DFT results

Within PBE, anosovite-type tantalum(V) nitride is found to have a mean atomic volume of 13.0 A^3/atom. In experiments on it, the volume is 12.73 Å³/atom (diffraction). Within PBE0@PBE, the (11-20) surface of MgZnSSe (P3m1) (8.1 Å film) is found to have an ionisation energy of 7.27 eV.